First-principles data

We ran GFN1-xTB (tight binding) on CGe₂Si₅ (P3m1) and found that its lowest zone-centre optic mode frequency (negative when imaginary) is 55.85 cm^-1.
We ran r2SCAN+D3(BJ) on AuAsS₂ (Cm) and found that its ρ_calc is 6.174 g/cm³, its average nearest-neighbor distance is 2.218 Å, its lattice parameter a is 11.38 Å, its lattice parameter b is 3.720 Å, its unit cell dimension c is 4.389 Å and its lattice angle β of the conventional cell is 103.3 deg.
When BaSe3 (P-421m) is calculated with rev-vdW-DF2, the average volume per atom is 29 Å³/atom. As measured, BaSe3 (P-421m) has a volume of 28.15 Å³/atom (diffraction).
We ran HSEsol on Fe2Al (P-3m1) and found that its DOS within ~0.4 eV of E_F is 0.265 states/eV per atom, its degree of spin polarisation around E_F is -4.51 % and its maximum atom-resolved spin moment is 2.823 μ_B.